Calculated properties

Mg5Se4Te in Immm, #71, biaxially strained by +2% in the (100) plane, cell otherwise fixed | HSE06 | calculated lowest direct bandgap: 1.500 eV | hole eff. mass (directional harmonic avg.): 0.421 mₑ | strain energy: 7.665 meV/atom | average of the two in-plane principal stresses (tension taken as positive): 2.800 GPa
TlAlO2 in Ima2, on the lattice of TlGaO2 | v2-sregTM | calculated lowest direct bandgap: 2.937 eV
Cl in P21/c, #14 | LDA | calculated lowest direct bandgap: 2.008 eV
Al5As4Sb in Imm2, +1.2% biaxial strain in the (001) plane | HSE06 | calculated lowest direct bandgap: 1.573 eV | strain energy: 2.353 meV/atom | average of the two in-plane principal stresses (tension taken as positive): 1.300 GPa
SiCN2 in Pmn21 | HLE17 | calculated lowest direct bandgap: 3.027 eV
high quartz (O2Si) | PBEsol | calculated lowest direct bandgap: 5.718 eV; vs measured: O2Si (P42/mnm): optical gap 8.75 eV (single crystal, 290 K, optical absorption threshold)
Br5ClCs2Hf in I4mm, #107 | B3LYP | calculated lowest direct bandgap: 4.823 eV
LiNbO6W in P-421m, #113 | DD-r²SCANH | calculated lowest direct bandgap: 4.490 eV | median of the optical transition energies: 8.219 eV
Co2Si3W in P-4m2, #115, biaxially strained by +1.6% in the (001) plane, cell otherwise fixed | r2SCAN | calculated lowest direct bandgap: 0.547 eV
LiZn2AlSe4 in I-4 | rSCAN | calculated lowest direct bandgap: 2.557 eV
Ni2Si2TiZr in R3m, #160 | LAK | calculated lowest direct bandgap: 1.218 eV
AsB6P5 in Cm, #8, [001], [010] shear strain component = +1.12% | HSE06 | calculated lowest direct bandgap: 2.073 eV
F6MgZr in P4/mmm, #123, biaxial ε_∥ = +0.8%, (001) plane | r²SCAN+SOC | calculated lowest direct bandgap: 0.723 eV
HgSe in P3221, #154, uniaxially strained by +2.4% along [1-100] | PBEsol | calculated lowest direct bandgap: 0.646 eV; vs measured: unstrained HgSe (F-43m): band gap 0.0 eV (zero-gap material)
LaYScAlO6 in R3 | LDA | calculated lowest direct bandgap: 4.491 eV
C10H8Br2Fe in P21, #4, under an applied pressure of 4 GPa | HSE12s | calculated lowest direct bandgap: 5.525 eV
MnPdPtO6 in P-31c, spins alternating (0001) planes | revPBE0 | calculated lowest direct bandgap: 3.742 eV | highest spin moment of any atom: 3.080 Bohr magnetons
AlAs4GaIn3P in C2, #5, biaxially strained by -4.5% in the (100) plane, cell otherwise fixed | PBE0-1/3 | calculated lowest direct bandgap: 2.705 eV
InGaP2 in P3m1, +1.5% biaxial strain in the (0001) plane | r²SCAN-L | calculated lowest direct bandgap: 0.596 eV; vs measured: unstrained Ga0.5In0.5P (alloy, F-43m): band gap 1.9 eV (298 K, direct, disordered, lattice-matched to GaAs, spectroscopic ellipsometry)
Mg2Cd3ZnS6 in P2/m | PBEsol (remark: doubtful: the gap is so narrow that the bands may be crossed or inverted) | calculated lowest direct bandgap: 0.774 eV
PbSn3Te4 in Pm-3m, #221, under an applied pressure of 3 GPa | M08-HX | calculated lowest direct bandgap: 2.469 eV
Cs2AgIrCl6 in Fm-3m | r²SCAN0 | calculated lowest direct bandgap: 3.261 eV
Hg3Mg3Se5Te in P3m1, #156 | HSE06 | calculated lowest direct bandgap: 0.242 eV
CaTiPb2O6 in P4mm, +1.5% biaxial strain in the (001) plane, other dimensions held | LDA | calculated lowest direct bandgap: 1.469 eV
C4FeO4 in Ibam, #72, uniaxially strained by +1% along [100] | r²SCAN0 | calculated lowest direct bandgap: 4.247 eV
C5Si4Sn in R3m, #160 | r2SCAN | calculated lowest direct bandgap: 2.898 eV
Mg2Pb2S2SeTe in Pm, #6 | SOGGA11-X | calculated lowest direct bandgap: 3.727 eV | median of the optical transition energies: 6.591 eV
Ba2O6ScTa in Pmm2, #25 | PBE0 | calculated lowest direct bandgap: 3.392 eV; vs measured: Ba2O6ScTa (Fm-3m): band gap 4.66 eV (powder, diffuse reflectance)
As7B3Ga4 in R3m, #160, biaxial ε_∥ = -1%, (0001) plane | GW (G0W0@r²SCAN) | calculated lowest direct bandgap: 1.087 eV
CaO8Sb2Sn in C2/m, #12, same cell size and shape as CaSnAs2O8 | HSEsol | calculated lowest direct bandgap: 3.006 eV
Hg3Sb4Sc2 in P-43m, #215, uniaxially strained by +3.6% along [110] | HSE06 | calculated lowest direct bandgap: 1.013 eV
C4H9PO4Se in Pc, #7, under an applied pressure of 2 GPa | HSE06+D3 | calculated lowest direct bandgap: 4.777 eV